Task: estimate the PBEsol result for ordered Hf0.75Zr0.25S2 [P-42m, tetragonal].
Answer: crystallographic density Dx 6.173 g/cm^3, mean nearest-neighbour (NN) spacing 2.511 Å, a-axis lattice constant 6.166 Å, lattice parameter c 6.248 Å and mean bond length between the S site and its 2 nearest neighbours 2.558 Å

Task: estimate the LAK result for cubic double perovskite Sr2AlSbO6 (+2.25% uniaxial strain along [110], other dimensions held).
Answer: electron band mass 0.31 mₑ

When SrTe (Fm-3m) is measured, the refractive index is 2.408 (at 589 nm).
Q: What does PBE give for rock salt SrTe [Fm-3m, cubic]?
A: The ⟨ε∞⟩ is 5.942, the long-wavelength index of refraction (isotropic average) is 2.438 and the signed birefringence (nε − nω) is 0.000.

Task: estimate the PBE+D2 result for Sc2Se2Te [R3m, rhombohedral] (remark: doubtful: it includes the strain energy of another functional's geometry).
Answer: ΔEf -1.45 eV/atom

Task: estimate the rev-vdW-DF2 result for Sc2Ge2Te5 [P-3m1].
Answer: V/N 28.5 Å3/atom

In the lab, GaSb (zinc blende, F-43m) at ambient pressure shows a highest zone-centre phonon of 225.6 cm⁻¹ (Raman scattering).
Q: What does PBE give for wurtzite GaSb (at 0.5 GPa) (remark: without LO-TO splitting)?
A: The top zone-centre optical mode is 216 cm^-1.

In experiments on NbN (phase not stated), the formation enthalpy is -235.1 kJ/mol (298 K).
Task: estimate the LDA result for delta′-NbN (started as P63/mmc) (remark: doubtful: it includes the strain energy of another functional's geometry).
Answer: ΔEf -1.75 eV/atom

Q: What does PBE give for ordered Sn0.5Ge0.5N [Ima2, orthorhombic] (-1.5% biaxial strain in the (010) plane)?
A: The a-axis lattice constant is 5.622 Å, the b-axis lattice constant is 7.883 Å, the lattice parameter c is 5.077 Å, the crystallographic density Dx is 6.475 g/cm^3, the mean nearest-neighbour (NN) spacing is 1.962 Å and the minimum distance from N to its nearest neighbors is 1.836 Å.

Task: estimate the PBE result for ordered Ge0.25Si0.75O2 [P-4, tetragonal] (+0.8% biaxial strain in the (001) plane) (remark: doubtful).
Answer: orientationally averaged effective hole mass (harmonic average) 5.203 mₑ

Q: What does r²SCAN give for Sr2YFe3O8 [P4/mmm, tetragonal]?
A: The largest on-site spin moment is 3.930 μB.

Experiment gives TiFe (Pm-3m) a = 2.976 Å (superlattice lines not definitely detectable, X-ray diffraction) and a density of 6.5 g/cm³ (CsCl type).
Task: estimate the PBE result for CsCl-type TiFe.
Answer: a-axis lattice constant 2.953 Å, crystallographic density Dx 6.689 g/cm^3 and mean nearest-neighbour (NN) spacing 2.557 Å

Task: estimate the PBEsol+D3(BJ) result for Ga5P2As2Sb [Cm, monoclinic] (-3% biaxial strain in the (001) plane).
Answer: electron band mass 0.15 mₑ